| Compound | Symmetry | System | Functional | Remark | Result | observed |
|---|---|---|---|---|---|---|
| Ba2AgAuSb2 | P-6m2 | - | PBEsol+D3(BJ) | - | average DOS within approximately ±0.2 eV of the Fermi level 0.087 states/eV per atom | - |
| η-AuSn4 | Ccce | +1.5% uniaxial strain along [100] | DFT (r2SCAN) | - | mean atomic volume 25.6 Å^3/atom | unstrained AuSn4 (Aea2): volume = 24.84 Å³/atom (diffraction) |
| Ba$_2$ZrNbO$_6$ | Fm-3m | at p = 4 GPa | SevenNet-0 (machine-learned potential) | - | mean atomic volume 14.5 Å^3/atom | - |
| solid hydrogen peroxide (HO) | - | at p = 8 GPa | HSE06+D3 | - | volume change -18.84 % | - |
| CsInW$_2$O$_8$ | P-3m1 | (10-10) plane strained biaxially by -3% | DFT (PBEsol) | - | calculated band gap 4.54 eV | - |
| HfNb$_2$Si$_6$ | C222 | - | PET-OMat-S (machine-learned potential) | - | lowest optical phonon frequency at Γ (imaginary shown as negative) 109.2 cm^-1 | - |
| BeAg2SnTe4 | I-4 | - | r2SCAN+D3(BJ) | - | E$_{form}$ -0.21 eV atom⁻¹ | - |
| ZrGa2-type TiAl$_2$ | - | applied [100]–[001] shear of +6.75% | DFT (LDA) | - | average DOS within approximately ±0.2 eV of the Fermi level 0.434 states/eV per atom; strain energy per atom 23.06 meV/atom; shearing stress (τ) 7.280 GPa | - |
| ordered Mg$_{0.125}$Zn$_{0.875}$O | P3m1 | (0001) plane strained biaxially by -1.5% | rigid-ion Morse (force field) | - | mean atomic volume 11.6 Å^3/atom | - |
| BaSrAlNbO$_6$ | F-43m | - | DFT (r2SCAN) | - | mean atomic volume 12.3 Å^3/atom | - |
| Cd$_2$Al$_2$Se$_5$ | P-3m1 | - | rVV10 | - | E$_{form}$ -0.65 eV atom⁻¹ | - |
| BaLaCu$_2$Bi$_2$ | P-3m1 | - | hybrid DFT (HSE06) | - | mean atomic volume 28.6 Å^3/atom | - |
| V$_2$MoCr | Immm | - | r2SCAN+rVV10 | - | average DOS within approximately ±0.4 eV of the Fermi level 0.939 states/eV per atom | - |
| Sc$_3$IrPt$_2$ | C2/m | - | DFT (r2SCAN) | - | lattice parameter a 7.983 angstrom; b lattice parameter 4.614 angstrom; c 5.651 angstrom; crystallographic density D$_x$ 11.44 g/cc; average nearest-neighbor distance 2.801 angstrom; Ir–neighbour distance averaged over the 8 closest atoms 2.820 angstrom | - |
| Ca$_3$SrNb$_2$O$_9$ | P-3m1 | - | hybrid DFT (HSE06) | - | mean atomic volume 15.0 Å^3/atom | - |
| IrAlCu$_2$ | P4mm | - | DFT (LDA) | - | mean atomic volume 12.2 Å^3/atom | - |
| SnPtS$_3$Te | P3m1 | - | rVV10 | - | c$_{33}$ 33.62 GPa; c$_{44}$ 14.13 GPa; ν$_{VRH}$ 0.303 | - |
| VIrCo | P6$_3$/mmc | (0001) plane strained biaxially by +0.75% | DFT (r2SCAN) | - | calculated band gap 0.00 eV | - |
| BaMgC4 | Cmmm | - | SCAN | - | m$_e$* 0.54 m₀ | - |
| CsBaSbBr$_6$ | P312 | - | DFT (r2SCAN) | without LO-TO splitting | highest Γ-point phonon frequency 156 cm^-1 | - |
| YTiN$_2$ | C2/m | - | vdW-DF3-opt1 | - | mean atomic volume 11.6 Å^3/atom | - |
| CrTiAs$_2$ | P-3m1 | using the CrHfAs$_2$ cell parameters | DFT (PBEsol) | - | average DOS within approximately ±0.4 eV of the Fermi level 0.646 states/eV per atom; maximum zone-centre phonon frequency ω$_{max}$ of the modelled cell 270.4 cm^-1; maximum spin magnetic moment on a single atom 2.677 μB | - |
| MgGa$_2$Se$_4$ | P-42m | - | r2SCAN+D3(BJ) | - | E$_{form}$ -0.92 eV atom⁻¹ | - |
| ordered AlP$_{0.5}$As$_{0.5}$ | P3m1 | (0001) plane strained biaxially by +2.4% | GFN1-xTB (tight binding) | without LO-TO splitting | highest Γ-point phonon frequency 378 cm^-1 | - |